{"formula": "F4KSm", "sg": "Pnma", "xc": "HSEsol", "highest spin moment of any atom [μB]": 4.891}
{"formula": "Sc3CoCu2", "sg": "Cmmm", "case": "(010) surface, 6.7 Å film", "xc": "DFT-HSE06", "remark": "doubtful", "highest spin moment of any atom [μB]": 1.587}
{"formula": "Ba2BiO6Ta", "sg": "R-3", "case": "Re incorporated on the Ta sublattice, 1-in-4 replacement", "xc": "DFT-r2SCAN", "remark": "doubtful", "highest spin moment of any atom [μB]": 1.107}
{"formula": "Co3O6Rb", "case": "(010) slab, film thickness ~13 Å, plane indexed on the ordered lattice, Ir replacing the outermost Co atoms", "xc": "DFT (LDA)", "highest spin moment of any atom [μB]": 0.610}
{"formula": "Br2CuFeI2", "sg": "P1", "xc": "GAM", "highest spin moment of any atom [μB]": 3.598}
{"formula": "AgCuF6", "sg": "P312", "xc": "DFT-PBEsol", "highest spin moment of any atom [μB]": 0.626}
{"formula": "MoNb4SSe9", "sg": "R3m", "xc": "HSE06+D3(BJ)", "highest spin moment of any atom [μB]": 0.720}
{"formula": "CoI4Rb2", "sg": "P21/m", "xc": "rSCAN", "highest spin moment of any atom [μB]": 2.457}
{"formula": "Mn2O6SnZn", "sg": "R3", "xc": "DFT (LDA)", "highest spin moment of any atom [μB]": 4.412}
{"formula": "MnNa2O4Si", "sg": "Pc", "xc": "r²SCAN+rVV10", "highest spin moment of any atom [μB]": 4.166}
{"formula": "wolframite-type NiO4W", "xc": "DFT-PBEsol", "highest spin moment of any atom [μB]": 1.506, "measured": "ordered moment 2.25 μB (single crystal, for Ni, single-crystal neutron diffraction)"}
{"formula": "InNbO3", "case": "neutral missing In atom in a sheet, 30-atom simulation cell", "xc": "DFT-HSE06", "remark": "doubtful: differences from other cells or methods may come from unequal k-meshes, smearings or other settings", "highest spin moment of any atom [μB]": 0.175}
{"formula": "CrRbSe2", "sg": "R-3m", "xc": "r²SCAN+rVV10", "highest spin moment of any atom [μB]": 3.122}
{"formula": "PtNi2Ag3O6", "sg": "C2/m", "case": "(010) surface, 4.5 Å film", "xc": "DFT-HSE06", "highest spin moment of any atom [μB]": 1.600}
{"formula": "MnS6Te2", "sg": "C2/m", "xc": "rVV10", "highest spin moment of any atom [μB]": 2.755}
{"formula": "Cu2GeO4", "sg": "C2/c", "xc": "DFT (LDA)", "highest spin moment of any atom [μB]": 0.455, "measured": "Cu2GeO4 (I41/amd): ordered moment 0.89 μB (for Cu, roughly, at 2 K, by neutron diffraction, on a powder)"}